Simulation summary

* CoFe2O4 in Fd-3m: PBE+U (remark: doubtful: the result may owe much to the strain of another method's geometry) theoretical Eg 0.88 eV
* In8Te4SeS3, sheet: r²SCAN theoretical Eg 1.33 eV
* β-AlGaO3, (100)-oriented surface, film thickness 11.7 Å: HSE06@PBE theoretical Eg 4.98 eV [lab value: AlGaO3 (alloy, R-3c): band gap 6.45 eV (film, XPS energy-loss onset)]
* YAlO3 in R-3c: GGA-PBE theoretical Eg 5.04 eV
* tetragonal gamma-lithium aluminate, (001)-oriented surface, film thickness 9.4 Å: HSE06@PBE theoretical Eg 5.53 eV
* GaAlAsSb in P3m1: PBE+D3 theoretical Eg 0.00 eV
* BaHfSbBi in R3m, no. 160, (11-20)-oriented surface, film thickness 8.8 Å: optB88-vdW (remark: doubtful: the gap is so narrow that the bands may be crossed or inverted) theoretical Eg 0.09 eV
* chalcopyrite MgSiN2 in I-42d: HSE06@PBE theoretical Eg 4.79 eV [lab value: MgSiN2 (wurtzite-type superstructure, orthorhombic, Pna21): band gap 5.6 eV (powder, X-ray absorption and emission spectroscopy)]
* PbSnGe2F8 in P1, no. 1: PBE0 theoretical Eg 5.56 eV
* Ge in P43212, (001) surface, 5.4 Å film, hydrogen-capped: HSE theoretical Eg 2.52 eV
* Pd in Fm-3m, (111) surface, 8.9 Å film: RPBE theoretical Eg 0.00 eV [lab value: bulk Pd (Fm-3m): band gap 0 eV (a metal, no gap)]
* Zn2AsBr in R3m, no. 160, (11-20)-oriented surface, film thickness 6.1 Å: HSE theoretical Eg 2.32 eV
* hafnium oxide, thin (001)-oriented layer, ~13 Å thick, outermost O replaced by Se: HSE06@PBE theoretical Eg 3.36 eV
* In5AlTeSe3S2, atomically thin sheet: HSE06@PBE theoretical Eg 2.22 eV
* TaVO5 in P21/m, (010) surface, 3.7 Å film: GGA-PBE theoretical Eg 1.91 eV
* Ni2Co3Gd in P6/mmm, no. 191: GGA-PBEsol theoretical Eg 0.00 eV